[GGA-PBE] K5Te3 (P-1), P substituting for Te (10-fold site), 1 in 12 (remark: doubtful: the moment doesn't fit the electron count, so bands are partly filled on this k-mesh): net spin moment of the cell = 2 μB, largest spin moment on one atom = 1.203 μB
[vdW-DF-C09] MoK2O4 (P-1, No. 2), strontium replacing potassium (site 2 of 2), substitution level 1/8: net spin moment of the cell = 0.982 μB, largest spin moment on one atom = 0.553 μB
[LDA] MgLiN (Pnma, No. 62), neutral antisite lithium on the magnesium sublattice, 24 atoms/cell (remark: doubtful: the moment doesn't fit the electron count, so bands are partly filled on this k-mesh): theoretical widest gap near the Fermi level = 2.446 eV, theoretical gap between filled and empty levels = 0.000 eV [lab value: undoped MgLiN (alloy, Fm-3m): band gap 3.3 eV]
[GGA-PBEsol] Ta4HfC5 (C2/m, No. 12): density of states within about 0.2 eV of the Fermi level = 0.277 states/eV per atom
[LDA] HfW2CrN2 (P4mm): lattice constant a = 3.027 Å, lattice constant c = 7.499 Å, density = 15.13 g/cm³, mean distance to the nearest neighbour = 2.093 Å, shortest distance between two atoms = 1.920 Å
[r²SCAN+D3(BJ)] ReMo2TaS8 (Pmm2, No. 25), bromine replacing sulfur (next to 1 Mo and 2 Ta), substitution level 1/16: density of states within about 0.4 eV of the Fermi level = 0.272 states/eV per atom
[GGA-PBE] Li2CN2 (I4/mmm, No. 139), (100) surface plane, film 7.4 angstroms in thickness: mean distance to the nearest neighbour = 1.549 Å, distance between the film's outermost nuclei = 5.447 Å, shortest distance between two atoms = 1.237 Å
[PBEsol0] marcasite-type RuAs2, neutral ruthenium vacancy, 24 atoms/cell (remark: doubtful): theoretical widest gap near the Fermi level = 0.806 eV [lab value: undoped RuAs2 (Pnnm): band gap 0.69 eV (powder, temperature-dependent resistivity)]
[GGA-PBE] Al10MoNb (R-3, No. 148), silicon replacing aluminum (next to 9 Al and 3 Mo), substitution level 1/40: substitution energy = 0.42 eV
[HSE] SnPbTe2 (R-3m, No. 166), (11-20) surface plane, film 4.6 angstroms in thickness: theoretical band gap = 1.39 eV
[PET-MAD-S 1.6 (machine-learned potential)] Au4Ti (I4/m, No. 87), (110) surface plane, film 13.6 angstroms in thickness: surface energy = 1.26 J/m²
[GGA-PBE] HfV2Si (Fm-3m, No. 225), neutral antisite hafnium on the vanadium sublattice, 32 atoms/cell (remark: doubtful: the average over energy may be far from the value at the Fermi level itself, and can even change the other way): density of states within about 0.4 eV of the Fermi level = 1.138 states/eV per atom